DFT results

- TiLa2MgO6 in R-3: HSE06+BSE (remark: doubtful) lowest direct exciton binding energy 0.724 eV, excitation energy of the lowest-lying bright excitonic state 4.416 eV, BSE refractive index at 589 nm 2.277
- MgCdZn2Se4 in R3m: PBEsol (remark: doubtful) static dielectric constant κ 9.9
- Ac4N2O3 in C2/m: LDA calculated bandgap energy 1.39 eV
- Zn4S2SeTe in Pm: WC electron band mass 0.12 m0
- Pd8CuCo in Cmmm: PBEsol density of states within about 0.2 eV of the Fermi energy 1.536 states/eV per atom, spin polarization ratio near the Fermi energy -39.41 %, highest spin moment of any atom 2.135 Bohr magnetons
- HfLiNO in Pmmn: HSE06 electron band mass 0.58 m0
- Sc4ZnCd3Sn4 in Imm2: PET-MAD-S 1.6 (machine-learned potential) Debye temperature ΘD from the average sound velocity 249.9 K
- Mg2BaP2O8 in R-3: r2SCAN+D4 lowest ω_opt(Γ) (< 0 if imaginary) 95.22 cm^-1, mean electronic dielectric constant ε∞ 2.756, long-wavelength index of refraction (isotropic average) 1.660, extraordinary minus ordinary refractive index -0.003
- AlSr2O3H in I4mm, (110) in-plane biaxial strain of +3%, no out-of-plane cell relaxation: r2SCAN (remark: doubtful: two programs disagree under PBEsol) elastic strain energy 16.84 meV/atom
- Zn3MgTeSe3 in Pm: PBEsol ΔHf -0.71 eV per atom
- AlTaHfC in P-6m2: r2SCAN phonon-limited in-plane resistivity ρab at 300 K 25.38 μΩ·cm, c-axis ρe-ph at 300 K 39.66 μΩ·cm, EPC constant λ 0.336, 300 K electron mean free path 7.798 nm
- InSc3N4 in P-43m: PBEsol highest Γ-point phonon frequency of the simulation cell 614.5 cm^-1, ΔH_mix relative to InN (F-43m) and ScN (F-43m) 0.979 meV/atom
- Ag2AuTlTiO4 in P-42m: HSE12 calculated minimum direct band gap 2.567 eV, harmonic mean of the directional hole effective masses 1.251 m0
- AlGa2As3 in P3m1, external pressure of 2 GPa: HSE12s calculated bandgap energy 1.98 eV
- GaZn3Ti2 in Pmm2: r2SCAN V/N 15.0 Å³/atom
- TlK2PO4 in I-42m: SevenNet-l3i5+D3(BJ) (machine-learned potential) (remark: without LO-TO splitting) highest phonon wavenumber at q = 0 (without LO–TO splitting) 935 cm^-1
- Y4AlGaN6 in C2/m: B3PW91 calculated bandgap energy 2.29 eV
- NiCu5Pt2 in I4/mmm, biaxially strained by -1% in the (100) plane: PET-OMAD-S (machine-learned potential) V/N 12.1 Å³/atom
- Au2ScHgSi2 in P-6m2: PBEsol density of states within about 0.2 eV of the Fermi energy 0.312 states/eV per atom
- ZnPd5 in Cmmm: HSE06 density of states within about 0.2 eV of the Fermi energy 0.628 states/eV per atom
- CaZrBi2 in R-3m, +2.4% uniaxial strain along [1-100]: r2SCAN cell parameter along the c axis 22.20 angstrom, volumetric mass density 7.525 g/cc, mean nearest-neighbour (NN) spacing 3.069 angstrom, d_min(Bi–first shell) 3.022 angstrom, first-shell Bi bond distance (max.) 3.224 angstrom, mean ε_trans -0.726 %
- CuCaGe in P-6m2: r2SCAN V/N 19.6 Å³/atom; vs experiment: CuCaGe (Pna21): volume 19.46 Å³/atom (diffraction)
- SnMgN2 in I-42d, +2% [100] uniaxial strain, lateral dimensions fixed: DSH calculated bandgap energy 2.32 eV; vs experiment: unstrained SnMgN2 (alloy, Fm-3m): band gap 2.3 eV
- PtNb2S4Se2 in P3m1: mBEEF calculated bandgap energy 0.00 eV
- AgSbSe3 in Cmcm: PBEsol ΔHf -0.06 eV per atom
- Ga3Rh2Ru in P4/mmm: rSCAN density of states within about 0.2 eV of the Fermi energy 0.270 states/eV per atom
- Al3In2AsSb4 in R3m: PET-OMAD-S (machine-learned potential) elastic constant C44 21.62 GPa, polycrystalline Poisson's ratio ν (Hill average) 0.281, HV (empirical estimate) 3.732 GPa, polycrystalline longitudinal sound velocity 4.095 km/s, vt (polycrystal) 2.259 km/s, Debye temperature ΘD from the average sound velocity 241.4 K
- Ti2AlC in R-3m: PBEsol lowest ω_opt(Γ) (< 0 if imaginary) 177.6 cm^-1
- Cu2ZnSnSe4 in I-42m, +2% biaxial strain in the (110) plane: LDA elastic strain energy 6.336 meV/atom, mean biaxial stress (tension positive) 2.371 GPa
- SnAl2GaCo4 in Pmmm: LDA (remark: doubtful: it includes the strain energy of another functional's geometry) ΔHf -0.28 eV per atom
- NbTa4TiC6 in P3m1: rSCAN V/N 11.0 Å³/atom
- InPd6Ti in P4/mmm: HSE06 calculated bandgap energy 0.00 eV